Simulation summary

Cd4TeS3 in P3m1 by HSE06 => calculated band gap 0.76 eV
CsTaWO6 in Ima2, orthorhombic by HSE06 => calculated band gap 4.54 eV [experiment: CsTaWO6 (alloy, Fd-3m): band gap 3.5 eV (diffuse reflectance)]
CsInBi2Sb2 in Pnma, orthorhombic by r2SCAN => calculated band gap 0.26 eV
BaCu3Te3 in P63/m, hexagonal by r²SCAN+rVV10 => calculated band gap 0.00 eV
MnSi3P5 in P1, triclinic by r2SCAN => calculated band gap 0.81 eV
HfTa7SbTeO25 in Amm2 by HSE06 => calculated band gap 1.27 eV
Zn2Ni2PdPtO8 in P2221, orthorhombic by r²SCAN+U => calculated band gap 1.27 eV
HgP2 in P63/mmc, hexagonal by HSE06 => calculated band gap 0.49 eV
Y2Ag7O2Br7Cl2 in I4/mmm, tetragonal by r2SCAN => calculated band gap 1.23 eV
GaV2O4F in C2/m by r²SCAN+U => calculated band gap 0.56 eV
RuAsSe in Pc, monoclinic by HSE06 => calculated band gap 1.63 eV
ordered Pd2OBr0.5Cl1.5 in Imm2, orthorhombic by r2SCAN => calculated band gap 0.74 eV
K6NaCaSc(CN2)6 in P2/m, monoclinic by r2SCAN => calculated band gap 3.53 eV
LuS2 in C2/m by r2SCAN => calculated band gap 1.54 eV
Pd2PtCdIn2 in Pmc21 by PBEsol => calculated band gap 0.00 eV
Rb2In6As4Se in Fmm2, orthorhombic by HSE06 => calculated band gap 1.04 eV